Benchmark for K3Er(SO4)3 (Pc)

Volume. Calculations give 14.86 Å³/atom with r2SCAN meta-GGA. Measurements give 15.02 Å³/atom (diffraction).